First-principles data

formula  symmetry  case  theory  remark  result  experimental value
AgPdSc  P6_3/mmc, no. 194  -  DFT (r2SCAN)  -  density of states within about 0.2 eV of the Fermi level 0.625 states/eV per atom; Drude plasma energy (mean over directions) 5.235 eV; Drude plasma energy (in the basal plane) 5.297 eV; Drude plasma energy (along c) 5.110 eV; resistivity times mean free path, ρλ (mean over directions) 10.99 10⁻¹⁶ Ω m²; resistivity times mean free path, ρλ (in the basal plane) 10.38 10⁻¹⁶ Ω m²  -
As2In5N2Sb  R3m, no. 160  -  DFT (r2SCAN)  -  formation energy 0.05 eV/atom  -
Ba2HfO6Pt  Fm-3m, no. 225  -  hybrid DFT (HSE06)  -  calculated band gap 3.30 eV  -
Au3MoZn2  P4/mmm, no. 123  -  OFR2  doubtful: it includes the strain energy of another functional's geometry  formation energy -0.03 eV/atom  -
In4SSe2  R-3m, no. 166  under 1.5 GPa  r2SCAN+D3(BJ)  -  lattice constant a 4.011 Å; lattice constant c 36.32 Å; density 6.391 g/cm³; mean distance to the nearest neighbour 2.816 Å; mean distance from the In site to its first shell of neighbours 2.863 Å  -
GaInNSb  P4/nmm, no. 129  -  PET-MAD-S 1.6 (machine-learned potential)  doubtful: it relaxed to a cell whose proportions differ from the given one's by over 8%; without LO-TO splitting  highest zone-center phonon frequency 552 cm-1  -
Nb3Rh  Fm-3m, no. 225  -  TPSS  doubtful: it includes the strain energy of another functional's geometry  energy relative to the Pm-3n structure 54.44 meV/atom  -
LaS6SbSn  P312, no. 149  -  DFT-PBEsol  -  formation energy -0.70 eV/atom  -
PtS4Se2Ti2  P3m1, no. 156  -  rVV10  -  formation energy -1.02 eV/atom  -
Cd2Se3Zn  P3m1, no. 156  -  WC  -  calculated band gap 0.64 eV  Cd2Se3Zn (alloy, P63mc): band gap 1.99 eV (295 K, photoluminescence)
Ga2Ir3Zn  P4/mmm, no. 123  -  HSE12s  -  density of states within about 0.2 eV of the Fermi level 0.139 states/eV per atom  -
AlCaLi  P-62m, no. 189  -  DFT-PBEsol  -  lowest optical phonon at the zone centre (negative if imaginary) 63.51 cm⁻¹  -
Ca2CdO4Zn  I-42m, no. 121  -  DFT-PBEsol  -  formation energy -2.03 eV/atom  -
CdK2S3TeTh  Pm, no. 6  -  DFT (r2SCAN)  -  mean electron effective mass 0.64 m_e  -
Al3As2Sb  P3m1, no. 156  -  DFT-PBEsol  -  formation energy -0.29 eV/atom  -
NPdV2  R-3m, no. 166  -  DFT (r2SCAN)  -  density 7.964 g/cm³; mean distance to the nearest neighbour 2.161 Å; lattice constant a 2.878 Å; lattice constant c 19.38 Å; mean distance from the V site to its 3 nearest neighbours 1.970 Å  -
NbS7SeSn3  P3m1, no. 156  -  hybrid DFT (HSE06)  -  calculated band gap 0.00 eV  -
GaIn5S3Se3  P3m1, no. 156  under biaxial strain of +0.75% in the (0001) plane  rVV10  -  energy relative to the unstrained cell 0.777 meV/atom; mean in-plane stress, positive in tension 0.584 GPa  -
CLiNS  R3m, no. 160  -  rev-vdW-DF2  -  elastic constant C13 11.91 GPa; elastic constant C33 66.80 GPa; elastic constant C44 2.79 GPa; Poisson's ratio (Hill average) 0.373; longitudinal speed of sound in a polycrystal 4.193 km/s; transverse speed of sound in a polycrystal 1.890 km/s  -
Al2Ru  Fddd, no. 70  (001) plane strained biaxially by -3%, remaining dimensions unchanged  DFT-PBEsol  -  energy relative to the unstrained cell 36.12 meV/atom; mean in-plane stress, positive in tension -15.20 GPa  -
strontium carbonate (SrCO3)  Imm2, no. 44  -  DFT-PBEsol  doubtful  hole mass (harmonic mean over directions) 3.542 m_e  -
C3MoW2  Cm, no. 8  -  optPBE-vdW  -  volume 10.6 Å³/atom  -
CoLuOP  P4/nmm, no. 129  under biaxial strain of -0.75% in the (001) plane  PBEsol+DMFT  -  largest lasting moment of a d shell in the paramagnet 0.260 μB; largest instantaneous moment of a d shell 1.392 μB; mass enhancement of the quasiparticles 1.474  -
Cu2CdSnSe3Te  Cm  -0.5% biaxial strain in the (010) plane  hybrid DFT (HSE06)  -  calculated band gap 0.70 eV  -